Calculated properties

Crystal; Space group; System; experiment; Theory; Remark; Average volume per atom [Å³/atom]
TiCrN2; R-3m; P = 4.5 GPa; -; MACE-MPA-0 (machine-learned potential); -; 8.7
BaCaTi2O6; P4/mmm; ε_[001] = +2%, uniaxial; -; PET-OMAD-S (machine-learned potential); -; 12.1
Hf4ZrS2Se8; P-3m1; P = 4.5 GPa; -; PET-OMAD-S+D3(BJ) (machine-learned potential); -; 20.4
CrTiCN; Cm; P = 4.5 GPa; -; GGA-PBEsol; -; 8.8
tsumoite (BiTe); -; -; volume = 33.89 Å³/atom (diffraction); PET-OMat-S+D3(BJ) (machine-learned potential); -; 33.9
Sr2MgIrO6; Fm-3m; -; -; GGA-PBE; not the ground state; 12.6
H4InNF4; I4/mcm; -; -; PET-MAD-S 1.6+D3(BJ) (machine-learned potential); -; 10.4
rock-salt TiN; Fm-3m; ε_[001] = -2%, uniaxial; unstrained TiN (Fm-3m): volume = 9.49 Å³/atom (diffraction); PW91; -; 9.5